Simulation summary

DFT (PBEsol) gives TiNbB (titanium niobium boride) (P3m1, trigonal) a DOS within ~0.2 eV of E_F of 0.732 states/eV per atom, a ⟨v_F⟩ of 2.679 10⁵ m/s, a shear modulus (VRH average) of 66.41 GPa, a VRH Young's modulus of 172.9 GPa, an elastic tensor component C11 of 314.7 GPa and an elastic tensor component C12 of 80.72 GPa. HSE06@PBE predicts that MgHgS2 (magnesium mercury sulfide) (P-4m2, tetragonal) (in the unit cell of CdHgS2) has a calculated band-gap energy of 2.0 eV. DFT (LDA) gives Heusler LuPd2In an average volume per atom of 18 Å3/atom. DFT (PBE) predicts that TiHfCN (P4/mmm, tetragonal) has a DOS within ~0.2 eV of E_F of 0.290 states/eV per atom and a ⟨v_F⟩ of 6.772 10⁵ m/s. DFT (PBEsol) gives ScCuS2 (scandium copper sulfide) (P3m1, trigonal) an E_f of -1.4 eV/atom. SevenNet-0 (machine-learned potential) gives Cu3Sn intermetallic (P63/mmc, hexagonal) an average volume per atom of 14 Å3/atom. Measurements on Cu3Sn (Cmcm) find a volume of 14.29 Å³/atom (293 K, diffraction). DFT (PBEsol) predicts that ScInN2 (scandium indium nitride) (P4/mmm, tetragonal) has a wavenumber of the lowest-lying optical phonon at the Brillouin zone centre (negative if imaginary) of 151.0 cm⁻¹. DFT (r2SCAN) predicts that AlB2-type HfB2 (P6/mmm, hexagonal) (under an applied pressure of 5 GPa) has an average volume per atom of 10 Å3/atom. Experiment gives HfB2 (P6/mmm) at ambient pressure a volume of 9.90 Å³/atom (diffraction). PBEsol+D3 predicts that beta-AgI has a calculated band-gap energy of 1.5 eV. Experiment gives AgI (P63mc) a band gap of 2.8 eV. PET-OMAD-S (machine-learned potential) predicts that RbNa3Br4 (Pm-3m) has a polycrystalline shear wave velocity of 1.753 km/s and an elastic-constant Debye temperature T_D of 185.4 K. DFT (PBEsol) gives 2H-SiGe ((0001) plane strained biaxially by +2.4%) an average volume per atom of 22 Å3/atom. DFT (PBEsol) predicts that TaWMoAs3 (tantalum tungsten molybdenum arsenide) (P3m1, trigonal) has an elastic tensor component C33 of 397.8 GPa, an elastic tensor component C44 of 177.2 GPa, an isotropically averaged Drude plasma energy of 4.279 eV, a basal-plane Drude plasma energy ħω_p of 3.940 eV, an intraband plasma frequency ω_p (E ∥ c) of 4.888 eV and a bulk resistivity × MFP, directional mean of 13.15 10⁻¹⁶ Ω m². GW (G0W0 from PBE) gives SrMg2Sb2 (strontium magnesium antimonide) (P-3m1, trigonal) ((0001) plane strained biaxially by +2%) a calculated min. direct gap of 1.803 eV. GFN1-xTB (tight binding) predicts that GeSi3 (P3m1, trigonal) ((0001) plane strained biaxially by +1.6%) has an electron effective mass of 0.31 m0. DFT (PBEsol) predicts that anatase TiO2 (I41/amd, tetragonal) has an average volume per atom of 11 Å3/atom. In the lab, it shows a volume of 11.17 Å³/atom (diffraction). WC predicts that antifluorite Rb2S (Fm-3m) has an electron effective mass of 0.34 m0.